B3LYP run on Ru2MnGe (space group Fm-3m) finished: lattice constant a = 6.055 Å; vs expt.: a = 5.985 Å (L21, 298 K)
r2SCAN+rVV10 run on dolomite CaMg(CO3)2 (space group R-3) finished: lattice constant a = 4.800 Å, lattice constant c = 15.807 Å; vs expt.: a = 4.842, c = 15.95 Å (dolomite)
SCAN run on CaMg2 (space group P63/mmc) finished: lattice constant a = 6.227 Å, lattice constant c = 9.992 Å; vs expt.: a = 6.22, c = 10.1 Å (MgZn2 type (C14))
DFT (PBE) run on B1 zirconium carbide finished: lattice constant a = 4.709 Å; vs expt.: a = 4.693 Å
PBE+D3 run on titanium tin carbide MAX phase finished: lattice constant a = 3.134 Å, lattice constant c = 13.628 Å; vs expt.: a = 3.16, c = 13.68 Å
vdW-DF2 run on α-CsCl (space group Pm-3m) finished: lattice constant a = 4.214 Å; vs expt.: a = 4.11 Å (CsCl type)
HSEsol run on monoclinic chromium(III) chloride finished: lattice constant a = 5.944 Å, lattice constant b = 10.294 Å, lattice constant c = 6.514 Å, cell angle β = 106.91 degrees; vs expt.: a = 5.959, b = 10.321, c = 6.114 Å (monoclinic layered, 298 K, single crystal diffraction, on the paper's own axes)
vdW-DF3-opt2 run on Ag2PdO2 (space group Immm) finished: lattice constant a = 3.007 Å, lattice constant b = 4.547 Å, lattice constant c = 9.973 Å; vs expt.: a = 3.008, b = 4.555, c = 9.898 Å (diffraction, on the paper's own axes)
LAK run on BaPd(IO3)4 (space group P1) finished: lattice constant a = 5.842 Å, lattice constant b = 7.431 Å, lattice constant c = 8.295 Å, cell angle α = 105.38 degrees, cell angle β = 95.14 degrees, cell angle γ = 111.99 degrees
DFT (PBE) run on Heusler Co2TiSn (space group Fm-3m) finished: lattice constant a = 6.091 Å; vs expt.: a = 6.066 Å (L2_1 Heusler, 300 K)
HSEsol run on Pb3BiV3O12 (space group Cc) finished: lattice constant a = 10.712 Å, lattice constant b = 15.144 Å, lattice constant c = 9.270 Å, cell angle β = 125.30 degrees
r2SCAN meta-GGA run on Sn4As3 (space group R-3m) finished: lattice constant a = 4.111 Å, lattice constant c = 36.438 Å; vs expt.: a = 4.087, c = 36.045 Å (X-ray diffraction)
MS2 run on alpha-SnS (space group Pnma) finished: lattice constant a = 11.299 Å, lattice constant b = 4.041 Å, lattice constant c = 4.303 Å; vs expt.: a = 11.19, b = 3.98, c = 4.33 Å (295 K, synchrotron powder XRD, on the paper's own axes)
AM05 run on LaRh (space group Cmcm) finished: lattice constant a = 3.921 Å, lattice constant b = 11.225 Å, lattice constant c = 4.110 Å
BEEF-vdW run on bismuth telluroiodide (BiTeI) (space group P3m1) finished: lattice constant a = 4.465 Å, lattice constant c = 7.534 Å; vs expt.: a = 4.31, c = 6.83 Å (CdI2 type (C6))
rVV10 run on Tl2CdSnSe4 (space group I-42m) finished: lattice constant a = 8.180 Å, lattice constant c = 7.014 Å; vs expt.: a = 8.049, c = 6.857 Å (polycrystal, powder X-ray diffraction)